At the r²SCAN+rVV10 level, KCu3Te2 in C2/m shows a volume of 23 Å³ per atom. In the lab, it shows a volume of 23.66 Å³/atom (diffraction).